Calculated properties

When ordered PdSi0.75Ge0.25 (space group R3, No. 146) is calculated with PBE, the energy of formation is -0.4 eV/atom. When BN (space group F-43m) is calculated with PET-OMat-S (machine-learned potential), the energy of formation is -1.3 eV/atom. In experiments on it, the formation enthalpy is -266.9 kJ/mol, or -1.383 eV/atom (powder, 298.15 K, fluorine bomb calorimetry). When ordered NbAs0.25P0.75 (space group Cm, No. 8) is calculated with PET-OMat-S (machine-learned potential), the energy of formation is -0.9 eV/atom. When ordered InP0.5Sb0.5 (space group P3m1, No. 156) is calculated with PET-OMat-S+D3(BJ) (machine-learned potential), the energy of formation is 0.0 eV/atom. We ran MACE-MPA-0+D3(BJ) (machine-learned potential) on a sheet of Ga6Se3TeS2 and found that its energy of formation is -0.5 eV/atom. When Sb2Te3 (space group Pnma, No. 62) is calculated with PET-OMat-S+D3(BJ) (machine-learned potential), the energy of formation is -0.1 eV/atom. In the lab, Sb2Te3 (rhombohedral, R-3m) shows a formation enthalpy of -56.5 kJ/mol (298 K). When CsSb2S4 (space group P-1, No. 2) is calculated with PBE, the energy of formation is -0.5 eV/atom. When Fe2B (space group I4/mcm) is calculated with r2SCAN (remark: doubtful: it includes the strain energy of another functional's geometry), the energy of formation is -0.2 eV/atom. In the lab, it shows a formation enthalpy of -71 kJ/mol. We ran SevenNet-l3i5 (machine-learned potential) on SnO2 (space group I4/m, No. 87) and found that its energy of formation is -1.6 eV/atom. In experiments on SnO2 (rutile, P42/mnm), the formation enthalpy is -138.8 kcal/mol. When InGaScAlO6 (space group Cm, No. 8) is calculated with PBEsol (remark: doubtful: it includes the strain energy of another functional's geometry), the energy of formation is -2.4 eV/atom. When FeCo2O4 (space group Fd-3m, No. 227) is calculated with rSCAN (remark: doubtful: it includes the strain energy of another functional's geometry), the energy of formation is -1.2 eV/atom. We ran r2SCAN+rVV10 on YSc2Al3N6 (space group Cm, No. 8) and found that its energy of formation is -1.6 eV/atom.